Simulation summary

Compound & Space group & Case & Functional & Remark & Average volume per atom [Å3/atom] & experiment \\
\hline
BaRaPdO3 & C2/c & - & GAM & - & 19.4 & - \\
manganese(II) oxide (MnO) & P6$_3$mc & - & DFT-r2SCAN & not the ground state & 13.6 & MnO (Fm-3m): volume 10.98 Å³/atom (diffraction) \\
C15 NbCr$_2$ & Fd$\bar{3}$m & -0.8% uniaxial deformation along [001] & DFT-PBEsol & - & 13.5 & unstrained NbCr2 (Fd-3m): volume 14.13 Å³/atom (diffraction) \\
Fr2AsIBr4 & I4mm, tetragonal & - & PET-MAD-S 1.6 (machine-learned potential) & - & 41.7 & - \\
Ba$_3$Mg$_2$Cu$_2$P$_4$ & P$\bar{3}$m1 & - & DFT-r2SCAN & - & 24.1 & - \\
SrMgSn & Pnma & - & DFT-r2SCAN & - & 29.5 & volume 29.35 Å³/atom (diffraction) \\
B$_3$P$_2$Sb & Imm2 & - & DFT-r2SCAN & - & 13.5 & - \\
MgY$_4$Zn$_2$Al & R$\bar{3}$m & - & DFT-r2SCAN & - & 24.1 & - \\
In2BP3 & I-4m2 & -0.5% biaxial strain in the (001) plane & DFT-r2SCAN & - & 20.3 & - \\
zincblende magnesium selenide & - & - & WC & - & 26.2 & - \\
MgHg$_2$Zn$_3$Te$_6$ & P3m1 & - & DFT-r2SCAN & - & 31.7 & - \\
AlB$_3$P$_2$As$_2$ & Cmm2 & - & LAK & - & 15.2 & - \\
Cu$_2$B$_2$S$_3$Se & C2 & under biaxial strain of +2% in the (001) plane & PET-OMat-S (machine-learned potential) & - & 15.3 & - \\
ZrMoC2 & R3m & - & DFT-HSE06 & - & 11.4 & - \\
NbMoRuPt & Pmmm & - & r²SCAN+SOC & - & 15.3 & - \\
K$_2$HgSnSe$_4$ & I$\bar{4}$2m & under biaxial strain of +3% in the (001) plane & r²SCANh & - & 30.5 & unstrained K2HgSnSe4 (I-42m): volume 28.27 Å³/atom (diffraction) \\
L21 Co$_2$MnGa & - & - & MACE-MPA-0 (machine-learned potential) & - & 11.8 & - \\
ZrF2 & R3m & - & vdW-DF3-opt2 & - & 13.8 & - \\
scheelite calcium tungstate & - & - & PET-OMAD-S (machine-learned potential) & - & 12.8 & volume 13.03 Å³/atom (diffraction) \\
AlSeCl$_7$ & P1 & P = 8 GPa & MACE-MPA-0+D3(BJ) (machine-learned potential) & - & 21.1 & AlSeCl7 (P1) at ambient pressure: volume 28.02 Å³/atom (diffraction) \\
SrNiSi$_3$ & Fmm2 & - & HSE12s & - & 16.8 & - \\
RbBiSeTe & R3m & - & HSEsol & - & 34.2 & - \\
SrCu$_2$Al & C2/m & - & DFT-HSE06 & - & 21.6 & - \\
Ti$_6$O & P$\bar{3}$1m & - & SevenNet-l3i5 (machine-learned potential) & - & 15.4 & volume 15.43 Å³/atom (diffraction) \\
HP3-silicon disulfide & - & - & DFT-r2SCAN & - & 22.3 & volume 21.34 Å³/atom (diffraction) \\
Ga$_7$P$_3$As$_3$Sb & R3m & - & PET-MAD-S 1.6 (machine-learned potential) & - & 22.5 & - \\
Ga2Te5 & I4/m & +2.4% uniaxial strain along [001] & AM05 & - & 31.8 & - \\
MgPb2Se3 & P-3m1 & - & HISS+SOC & - & 26.1 & - \\
TlCuS & P4/nmm & - & r²SCAN+rVV10 & - & 20.5 & - \\
Fe$_7$Pt & Im$\bar{3}$m & - & DFT (LDA) & - & 11.4 & - \\
RbYSeTe & R3m & - & PET-MAD-S 1.6 (machine-learned potential) & - & 34.0 & - \\
CaInGa2 & Cmcm & - & r²SCAN+rVV10 & - & 22.0 & - \\